[GGA-PBEsol] CoNiGeSi (Pmc2_1, orthorhombic) (remark: without LO-TO splitting): highest Γ-point phonon frequency = 406 cm^-1
[HSE] Ga2B4As3Sb3 (P3m1, trigonal), biaxially strained by +2% in the (0001) plane, cell otherwise fixed: calculated lowest direct bandgap = 0.714 eV, energy difference ΔE with respect to the unstrained lattice = 10.89 meV/atom, average in-plane stress (tensile positive) = 4.445 GPa
[r²SCAN] TiWNiAl (F-43m, cubic) (remark: without LO-TO splitting): highest Γ-point phonon frequency = 318 cm^-1
[GGA-PBEsol] ScAlSn (Cmcm, orthorhombic): longitudinal wave speed cL in a polycrystal = 4.786 km/s, transverse wave speed cT in a polycrystalline solid = 2.434 km/s, Debye temperature from elastic constants = 295.7 K
[PET-OMAD-S (machine-learned potential)] titanium(IV) sulfide (P4_2/mnm, tetragonal): cell volume per atom = 19 Å³ per atom [expt.: TiS2 (C2/m): volume = 39.12 Å³/atom (diffraction)]
[PET-MAD-S 1.6 (machine-learned potential)] ordered SrMgAg2Al1.5In0.5 (Cm, monoclinic): cell volume per atom = 23 Å³ per atom
[B1WC] ordered Ga0.5Al0.5P0.25As0.75 (R3m, rhombohedral): cell volume per atom = 22 Å³ per atom
[r²SCAN] TaGa (Cmcm, orthorhombic): density of states within about 0.2 eV of the Fermi energy = 0.209 states/eV per atom, Fermi velocity averaged over the Fermi surface = 5.359 10⁵ m/s